compound  space group  experiment  method  result
SrRu₂Zn₂C  P4/mmm  -  r2SCAN  mean Bader charge (Sr) 1.37 e; mean Bader charge (Ru) -0.07 e; mean Bader charge (Zn) -0.10 e; mean Bader charge (C) -1.03 e
SrLaAgTe₂S  Cmcm  -  r2SCAN+rVV10  bulk modulus 47 GPa
TaNi₃Pt₄  I4/mmm  -  r2SCAN  bulk modulus 238 GPa
SnIr₂S₅  P2/m  -  r2SCAN+rVV10  electron mass (along a) 0.71 m_e; electron mass (along b) 1.4 m_e
MgNi₂  Fd-3m  MgNi2 (P63/mmc): volume = 13.29 Å³/atom (diffraction)  r2SCAN  volume 12.8 Å³/atom
Rb₂BeH₄  Pnma  -  r2SCAN  distance to the next valence band 0.00 eV
SrCaRh₂Zn  Imm2  -  r2SCAN  states at the Fermi level per eV per atom of its element (Sr 4d) 0.25; states at the Fermi level per eV per atom of its element (Ca 3d) 0.18; states at the Fermi level per eV per atom of its element (Rh 4d) 0.45; states at the Fermi level per eV per atom of its element (Zn 3d) 0.015
Cr₄OF₁₁  P2  -  r2SCAN+U  mean Bader basin volume (Cr) 7.3 Å³; mean Bader basin volume (O) 13.2 Å³; mean Bader basin volume (F) 12.8 Å³
Y₄SiAs₂S  P2/m  -  r2SCAN  calculated band gap 0.00 eV
C₃₄H₂₆Co₂N₈O₁₀  P-1  -  r2SCAN+rVV10  elastic constant (C11) 54.0 GPa; elastic constant (C12) 27.9 GPa; elastic constant (C13) 31.7 GPa; elastic constant (C22) 38.1 GPa; elastic constant (C23) 21.7 GPa; elastic constant (C33) 55.8 GPa
Na2Cd2TeO6  C2/m  -  r2SCAN  elastic constant (C11) 183 GPa; elastic constant (C12) 85.6 GPa; elastic constant (C13) 27.4 GPa; elastic constant (C22) 195 GPa; elastic constant (C23) 13.7 GPa; elastic constant (C33) 81.1 GPa
ZrNi2Rh  P4/mmm  -  r2SCAN  absorption of a small sphere in water (400 to 700 nm) 7.0 μm²/μm³; absorption of a small sphere in water (700 to 1350 nm) 2.9 μm²/μm³